First-principles data

crystal, symmetry, system, theory, result, measured
RhBO3, No. 11, -, r2SCAN meta-GGA, formation energy -1.54 eV atom⁻¹, -
CaMg2PN, Imma, -, r2SCAN meta-GGA, magnetic moment per atom 0.00 μB/atom, -
Tl2Cu2Nb3, No. 139, -, r2SCAN meta-GGA, density 10.27 g/cm^3; E_coh 4.33 eV atom⁻¹; N(EF) 0.601 per eV per atom, -
YMgAu2Sn2, P-4m2, slab: large, RPBE, H adsorption energy (RPBE) -0.08 eV, -
Zr2Y6NaN9, No. 160, -, r2SCAN meta-GGA, formation energy -1.80 eV atom⁻¹, -
Al4Tl8Si2Te3Se11, No. 1, -, r2SCAN+rVV10, density 6.11 g/cm^3; energy above the convex hull of competing phases 40 meV per atom; E_coh 3.52 eV atom⁻¹, -
Si3P4, No. 31, -, LAK, formation energy -0.13 eV atom⁻¹, -
Th2KSb3, No. 164, -, r2SCAN+rVV10, atomic volume 36.0 Å^3/atom, -
Al3AsP2, No. 36, -, r2SCAN meta-GGA, formation energy -0.70 eV atom⁻¹, -
Ba3ScRhAsO4, P4/nmm, (001) surface, r2SCAN+rVV10, surface formation energy 0.61 J/m², -
wurtzite cadmium monosulfide, -, -, HSE06+D3, atomic volume 24.5 Å^3/atom, volume 25.12 Å³/atom (diffraction)
LaTeF, P4/nmm, -, r2SCAN+rVV10, atomic volume 23.3 Å^3/atom, -
Cs4CaH4S, I4/m, -, r2SCAN+rVV10, density 3.60 g/cm^3; energy above the convex hull of competing phases 78 meV per atom; E_coh 2.43 eV atom⁻¹, -
TcSb, No. 198, -, HSE06 hybrid DFT, calculated min. direct gap 1.20 eV; calculated electronic band gap Eg with SOC included 1.08 eV, -
Si2O7B2(10-10), No. 150, -, r2SCAN meta-GGA, valence band maximum below the vacuum level 8.60 eV, -
K2TaMo5Te6, Pm, (10-1) surface, r2SCAN meta-GGA, surface formation energy 0.15 J/m², -
Ga2InO3N, No. 160, -, HSE06 hybrid DFT, formation energy -1.42 eV atom⁻¹, -
Ga2TiMgB3, No. 164, -, r2SCAN meta-GGA, magnetic moment per atom 0.00 μB/atom, -
Co2Mn5N(010), No. 65, -, r2SCAN meta-GGA, surface formation energy 1.10 J/m², -
Al3Th4, No. 220, -, r2SCAN+rVV10, B0 68 GPa, -
CdPb2S3, No. 164, -, r2SCAN+rVV10, B0 68 GPa, -
MnLu2Si4, No. 38, -, r2SCAN meta-GGA, atomic volume 17.2 Å^3/atom, -
AlB3C3N2, No. 39, -, HSE06 hybrid DFT, calculated VBM–CBM gap 1.77 eV, -
CrCaTeO6(0001), No. 163, -, r2SCAN meta-GGA, surface formation energy 0.87 J/m², -